Computed values

crystal; space group; case; lab value; functional; remark; result
VMgLiO4; Cmcm, no. 63; using the r2SCAN-rVV10 relaxed structure; -; r²SCAN; of the electrons alone, at long wavelengths; "refractive index 1.85; birefringence 0.0218"
cassiterite (tin dioxide); -; structure from r2SCAN relaxation; refractive index = 2.09 (at 589 nm), size of the birefringence = 0.097 (cassiterite (rutile), at 589 nm); r2SCAN with independent particles and r2SCAN's gap; at long wavelengths; "refractive index 2.02; birefringence 0.0806"
CaSi2B2O8; Pnma; -; refractive index = 1.633 (danburite, at 589 nm), size of the birefringence = 0.006 (danburite, single crystal, at 589 nm, approximate, yellow natural gem); PBE+D3; of the electrons alone, at long wavelengths; "refractive index 1.68; birefringence 0.00545"
alpha-copper(I) azide; -; -; -; r²SCAN; of the electrons alone, at long wavelengths; "refractive index 2.33; birefringence 0.964"
tetragonal KN3; I4/mcm; on the r2SCAN structure; size of the birefringence = 0.14 (at 589 nm, approximate value); r2SCAN with independent particles and G0W0's gap, at long wavelengths; -; "refractive index 1.62; birefringence 0.323"
CuSO4; Pnma; -; refractive index = 1.733 (at 589 nm, 298 K); HSE06+D3; of the electrons alone, at long wavelengths; "refractive index 1.73; birefringence 0.0204"
ZnBa2Si2O7; C2/c, no. 15; -; -; LDA; of the electrons alone, at long wavelengths; "refractive index 1.80; birefringence 0.0275"
thortveitite-type manganese(II) pyrophosphate; -; -; refractive index = 1.695 (at 589 nm); B3LYP; of the electrons alone, at long wavelengths; "refractive index 1.70; birefringence 0.0246"
wolframite-type magnesium molybdate; P2/c, no. 13; -; MgMoO4 (C2/m): refractive index = 1.82 (powder, at 589 nm, least principal value, grain immersion in white light); RPBE; of the electrons alone, at long wavelengths; "refractive index 2.15; birefringence 0.276"
β-GaS; P63/mmc; -; refractive index = 2.715 (at 633 nm); RPBE; "it relaxed far from the starting structure; of the electrons alone, at long wavelengths"; "refractive index 2.19; birefringence 0.675"
ferroelectric lithium niobate; -; -; refractive index = 2.29 (at 633 nm, zero field), size of the birefringence = 0.09 (single crystal, at 589 nm); LDA; of the electrons alone, at long wavelengths; "refractive index 2.36; birefringence 0.0157"
rock salt rubidium iodide; -; -; refractive index = 1.647 (single crystal, at 589 nm, 298 K); PBE+D3; of the electrons alone, at long wavelengths; "refractive index 1.68; birefringence 0.000"
scheelite lithium gadolinium fluoride; -; structure relaxed with r2SCAN+D3; -; HSE06; on the structure from r²SCAN+D3, of the electrons alone, at long wavelengths; "refractive index 1.50; birefringence 0.0346"
orthorhombic gadolinium orthoferrite; -; structure relaxed with r2SCAN+D4; -; HSE06; on the structure from r²SCAN+D4, of the electrons alone, at long wavelengths; "refractive index 2.26; birefringence 0.0403"
NbTbBa2O6; I4/m, no. 87; -; -; revPBE; of the electrons alone, at long wavelengths; "refractive index 2.19; birefringence 0.0173"
rock salt cobalt(II) oxide; -; -; refractive index = 2.3 (at 589 nm); PBEsol+U; of the electrons alone, at long wavelengths, on the crystal relaxed again in that; refractive index 2.54
Ca3Ga3TaSi2O14; P321; on the r2SCAN+D4 structure; -; r²SCAN; of the electrons alone, at long wavelengths; "refractive index 1.81; birefringence 0.0694"
LTB (Li2B4O7); I4_1cd, no. 110; -; refractive index = 1.5228 (single crystal, at 2325.42 nm, along c, 298 K), size of the birefringence = 0.055 (at 1014 nm); GGA-PBE; of the electrons alone, at long wavelengths; "refractive index 1.59; birefringence 0.0566"
rock-salt EuTe; Fm-3m; -; refractive index = 2.7 (at 589 nm); HSEsol; of the electrons alone, at long wavelengths; "refractive index 2.60; birefringence 0.000"
rock salt lithium bromide; Fm-3m, no. 225; structure from r2SCAN relaxation; refractive index = 1.784 (cubic, at 589 nm); r2SCAN with independent particles and HSE06's gap, at long wavelengths; -; "refractive index 1.82; birefringence 0.000"
cubic perovskite potassium cobalt fluoride; -; structure from r2SCAN relaxation; refractive index = 1.475 (at 589 nm); PBEsol+U; on the structure from r²SCAN, of the electrons alone, at long wavelengths; "refractive index 1.60; birefringence 0.000"
barium yttrium tantalate (Ba2YTaO6); Fm-3m, no. 225; -; -; r2SCANh; of the electrons alone, at long wavelengths; "refractive index 2.02; birefringence 0.000"
rock salt strontium sulfide; -; using the r2SCAN-rVV10 relaxed structure; refractive index = 2.107 (B1, at 589 nm); r2SCAN+rVV10 with independent particles and G0W0's gap, at long wavelengths; -; "refractive index 1.98; birefringence 0.000"
LiBaF3; Pm-3m; on the r2SCAN structure; refractive index = 1.544 (powder, at 589 nm, grain immersion); HSE06; on the structure from r²SCAN, of the electrons alone, at long wavelengths; "refractive index 1.56; birefringence 0.000"